Compound & Space group & Functional & E_f [eV atom⁻¹] & observed \\
\hline
C15 GdFe2 & Fd-3m & BLYP & -0.10 & formation enthalpy = -35 kJ/mol (at 298 K, by solution calorimetry) \\
CsErZnTe3 & Cmcm & DFT-PBEsol & -1.07 & - \\
chalcopyrite ZnGeAs2 & I-42d & LAK & -0.25 & formation enthalpy = -73.2 kJ/mol \\
Be2C & Fm-3m & DFT (r2SCAN) & -0.28 & formation enthalpy = -117.15 kJ/mol (298.15 K) \\
NiLu & Pnma, #62 & hybrid DFT (HSE06) & -0.44 & formation enthalpy = -95 kJ/mol (give or take 0.023, by high-temperature direct synthesis calorimetry) \\
IrBaO3 & Pm-3m, #221 & PBE0 & -1.52 & - \\
L21 GaMnRu2 & - & DFT (r2SCAN) & -0.34 & - \\
ZnAs2 & P21/c, #14 & HSEsol & -0.22 & formation enthalpy = -7.6 kcal/mol (298 K) \\